Simulation summary

Formula & Space group & System & observed & Theory & Remark & Result \\
\hline
barium manganese arsenide & I4/mmm, no. 139 & - & band gap = 0.86 eV (single crystal, infrared transmission) & r2SCANh & - & calculated energy band gap 1.2 eV \\
R-phase bismuth ferrite & - & - & volume = 12.47 Å³/atom (295 K, diffraction) & revPBE+D3 & - & mean atomic volume 12 Å³ per atom \\
FeBr2 & P-3m1 & - & saturation moment per atom = 1.416 μB (in a saturating field, 4.2 K, magnetization above the metamagnetic transition at 3.15 T) & vdW-DF3-opt2 & in its own antiferromagnetic order & magnetic moment per atom 0.0 Bohr magnetons per atom \\
CsCl-type RuZr & - & - & a = 3.253 Å (diffraction) & AM05 & - & a 3.229 angstrom \\
beryllium carbide & Fm-3m, no. 225 & - & volume = 6.77 Å³/atom (diffraction) & optB86b-vdW & - & mean atomic volume 7 Å³ per atom \\
gamma-copper(I) bromide & - & - & C11 = 43.5 GPa, C12 = 34.9 GPa & AM05 & - & shear modulus (isotropic average) 14.1 GPa; aggregate Young's modulus 38.7 GPa; effective isotropic Poisson ratio 0.371; elastic stiffness coefficient c$_{11}$ 60.4 GPa; elastic stiffness coefficient c$_{12}$ 45.0 GPa; elastic stiffness coefficient c$_{13}$ 45.0 GPa \\
Cd4P2I3 & Pbca & - & a = 12.654, b = 12.89, c = 12.725 Å (diffraction, on the paper's own axes) & rev-vdW-DF2 & - & a 12.650 angstrom; length of lattice vector b 12.989 angstrom; c 12.745 angstrom \\
rock-salt BaO & Fm-3m & - & formation enthalpy = -553.5 kJ/mol & MACE-MPA-0 (a learned potential that was trained on PBE), at its own relaxed structure and not DFT's & - & ΔH$_{f}$ -2.4 eV atom⁻¹ \\
α-zinc phosphide & P4$_{2}$/nmc, no. 137 & - & formation enthalpy = -173 kJ/mol (give or take 0.022, from black phosphorus, at 298 K, from electromotive forces of galvanic cells) & r2SCAN+rVV10 & - & ΔH$_{f}$ -0.3 eV atom⁻¹ \\
ceria (CeO2) & Fm-3m & - & volume = 13.19 Å³/atom (295 K, diffraction) & r2SCANh & - & mean atomic volume 13 Å³ per atom \\
Heusler AlVMn$_{2}$ & - & - & - & PBEsol & - & mean atomic volume 12 Å³ per atom \\
fluorite uranium dioxide & - & r2SCAN+U relaxed structure & band gap = 1.87 eV (approximate value) & mBJ & - & calculated energy band gap 1.0 eV \\